DFT results

Ba3MgO in Pm-3m, #221, (001) in-plane biaxial strain of +2%
functional: HSE06
remark: without LO-TO splitting
highest phonon wavenumber at q = 0 (without LO–TO splitting): 160 cm⁻¹

ZrO2 in P42/nmc
functional: PBEsol
max. Γ phonon freq. (computed cell): 639.6 cm⁻¹

Ag2HfTe4Zn in I-4, #82
functional: PBEsol
frequency of the lowest Γ-point optical mode (negative values denote imaginary frequencies): 27.77 cm⁻¹

AsZn2 in P4/nmm, #129
functional: r²SCAN+rVV10
DOS within ~0.2 eV of EF: 0.298 states/eV per atom

V2AuC in R3m
functional: LDA
DOS within ~0.2 eV of EF: 0.597 states/eV per atom
mean magnitude of the group velocity on the Fermi surface: 3.133 10⁵ m/s

ordered AlP0.5Sb0.5 in R3m, #160, +0.75% [0001] uniaxial strain
functional: r2SCAN
E_strained − E_unstrained: 0.560 meV/atom
uniaxial stress (tension positive): 0.962 GPa

Mo6RuNi in Pm-3
functional: rev-vdW-DF2
DOS within ~0.2 eV of EF: 1.260 states/eV per atom

BaSrH3Br in C2/m
functional: optPBE-vdW
hole eff. mass (directional harmonic avg.): 0.409 m0
mixing energy relative to Ba2H3Br and Sr2H3Br in the P-3m1 structure: 6.483 meV/atom

CaS2Sn in P4/mmm, #123
functional: PET-OMat-S (machine-learned potential)
bulk modulus B: 55 GPa

rock salt AlN, +1.2% [110]/[001] shear strain
functional: r2SCAN
E_strained − E_unstrained: 1.254 meV/atom
shearing stress: 4.068 GPa

MoNb2Ru in Fm-3m, #225
functional: PBEsol
frequency of the lowest Γ-point optical mode (negative values denote imaginary frequencies): 192.2 cm⁻¹

YPd5Sn in P4/mmm
functional: PBEsol
DOS within ~0.2 eV of EF: 0.186 states/eV per atom
GH: 51.63 GPa
Young's modulus (Voigt–Reuss–Hill average): 138.3 GPa
elastic stiffness constant C11: 186.5 GPa
elastic stiffness constant C12: 119.8 GPa
elastic stiffness constant C13: 121.4 GPa

Co2GeZn2 in P-3m1, #164
functional: r2SCAN
remark: without LO-TO splitting
highest phonon wavenumber at q = 0 (without LO–TO splitting): 292 cm⁻¹

AsInO4 in Cmmm, #65
functional: vdW-DF-cx
remark: doubtful: it includes the strain energy of another functional's geometry
formation energy: -1.2 eV per atom
observed: AsInO4 (phase not stated): formation enthalpy -233.8 kcal/mol (298 K)

ordered Ca2Ta0.5Nb0.5P3 in C2, #5
functional: LDA
remark: doubtful: it includes the strain energy of another functional's geometry
formation energy: -0.8 eV per atom

In2N4ScY in I-4m2, #119
functional: MS0
formation energy: -0.8 eV per atom

Ac2Te6Tl3Y in C2/m, #12, (010) in-plane biaxial strain of +1%
functional: PBEsol
E_strained − E_unstrained: 1.342 meV/atom
direction-averaged in-plane stress σip (positive for tension): 0.579 GPa

Cu2Ir2Pd in R-3m, #166
functional: PET-OMat-S (machine-learned potential)
GH: 95.55 GPa
Young's modulus (Voigt–Reuss–Hill average): 249.2 GPa
elastic stiffness constant C11: 389.3 GPa
elastic stiffness constant C12: 144.5 GPa
elastic stiffness constant C13: 126.1 GPa
elastic stiffness constant C33: 339.3 GPa

InIr2Sc3 in P4/mmm, #123
functional: r2SCAN
calculated electronic band gap: 0.0 eV

Au5Ir2 in C2/m, #12
functional: PET-OMAD-S (machine-learned potential)
remark: without LO-TO splitting
highest phonon wavenumber at q = 0 (without LO–TO splitting): 166 cm⁻¹

ordered CdS0.5Te0.5 in Pmn21, #31, P = 1 GPa
functional: HSE06
longest Cd bond length in the first coordination shell: 2.817 Å
relative change in volume ΔV/V0: -1.996 %

orthorhombic O3SrZr in Pnma, #62, (001) in-plane biaxial strain of +1%
functional: PBEsol
static dielectric constant: 41
observed: unstrained O3SrZr (perovskite, Pnma): static permittivity 30 (ceramic)

WCuAl2 in P4/mmm
functional: r2SCAN
θD from elastic constants: 403.9 K

CuNi2Pt3 in P4/mmm, #123
functional: vdW-DF-C09
magnetic moment: 0.3 μB/atom

Ca6S2Se3 in C2/m, #12
functional: mBJ
calculated smallest direct gap: 0.853 eV

ordered Zr0.5Ti0.5V2Mo3 in C2/m, #12
functional: optB88-vdW
remark: doubtful: it includes the strain energy of another functional's geometry
mixing energy relative to TiV2Mo3 and ZrV2Mo3 in the Cmmm structure: 6.430 meV/atom

Zn2SiO4 in I-42m
functional: SevenNet-0+D3(BJ) (machine-learned potential)
bulk modulus B: 94 GPa

SSb3ScSe4Te in Pm, #6
functional: r²SCAN+D3(BJ)-ATM
hole eff. mass (directional harmonic avg.): 0.297 m0
mixing energy relative to ScSb3Se4Te2 and ScSb3Se4S2 in the Pm structure: 23.35 meV/atom

BaMg2N2 in P-3m1, #164
functional: HSE06
frequency of the lowest Γ-point optical mode (negative values denote imaginary frequencies): 86.52 cm⁻¹

B2 MnPd, (001) in-plane biaxial strain of +1.2%
functional: PBEsol
remark: not the ground state
atomic volume: 14 A^3/atom
observed: unstrained MnPd (Pm-3m): volume 15.63 Å³/atom (diffraction)

Br2CY2 in R-3m, #166
functional: rVV10
atomic volume: 24 A^3/atom

MgPb2Se4Sn in P2/m, #10, +0.75% [010] uniaxial strain
functional: HSE06
atomic volume: 27 A^3/atom